{"compound": "Li2NiAlO4", "space_group": "C2/m", "system": "-1.5% biaxial strain in the (001) plane", "method": "DFT-PBEsol", "electronic density of states near the Fermi level (within about 0.2 eV) [states/eV per atom]": 0.288, "spin polarization near the Fermi level [%]": 99.93, "largest single-site spin moment (m_max) [Bohr magnetons]": 0.736, "E(ε) − E(0) [meV/atom]": 3.607, "mean in-plane stress σ_∥ (positive = tensile) [GPa]": -4.087}
{"compound": "4H-SiC", "space_group": "P6_3mc", "system": "+1.5% biaxial strain in the (0001) plane", "method": "DFT-PBE", "cell parameter a [Å]": 3.140, "unit-cell edge length c [Å]": 10.10, "mass density [g/cm3]": 3.087, "average nearest-neighbor distance [Å]": 1.905, "min. C–1NN distance [Å]": 1.901, "largest C–ligand distance in the first coordination shell [Å]": 1.918, "experimental value": "unstrained SiC (4H, P63mc): a = 3.08 Å (may contain about 1 at% Al, X-ray diffraction), density 3.2 g/cm³"}
{"compound": "CaLa2TiO6", "space_group": "P2_1/c", "system": "+1.5% uniaxial strain along [010]", "method": "DFT-PBEsol", "largest La–ligand distance in the first coordination shell [Å]": 2.952, "average transverse strain [%]": -0.496}
{"compound": "K2MgF2Cl2", "space_group": "I4/mmm", "method": "DFT-PBEsol", "mean atomic volume [Å³ per atom]": 23}
{"compound": "Tl2AgInCl6", "space_group": "P-3m1", "method": "DFT-PBE", "mass density [g/cm3]": 4.469, "average nearest-neighbor distance [Å]": 2.710, "cell parameter a [Å]": 7.290, "unit-cell edge length c [Å]": 6.815, "average of the 6 shortest interatomic distances from the Ag site [Å]": 2.803}
{"compound": "Hf2VRh", "space_group": "Cmmm", "method": "DFT-PBEsol", "mean atomic volume [Å³ per atom]": 17}
{"compound": "SbBN2", "space_group": "P-6m2", "method": "rev-vdW-DF2", "ΔE_f [eV per atom]": 1.5}
{"compound": "In2S", "space_group": "Pn-3m", "method": "PET-MAD-S 1.6 (machine-learned potential)", "mean atomic volume [Å³ per atom]": 39}
{"compound": "FeZr2O5", "space_group": "Cmcm", "method": "PBE+U", "mean atomic volume [Å³ per atom]": 14}
{"compound": "15R-ZnS", "space_group": "R3m", "system": "at 3 GPa", "method": "Stillinger-Weber (force field)", "mean atomic volume [Å³ per atom]": 19, "experimental value": "ZnS (15-layer polytype, R3m) at ambient pressure: volume 19.85 Å³/atom (diffraction)"}
{"compound": "SrYIr4C4", "space_group": "F222", "system": "at 2 GPa", "method": "DFT-PBEsol", "largest Ir–ligand distance in the first coordination shell [Å]": 2.185, "volumetric change [%]": -0.934}
{"compound": "InB7N8", "space_group": "Amm2", "system": "at 2 GPa", "method": "HSE06@PBE", "computed minimum direct band gap [eV]": 2.032}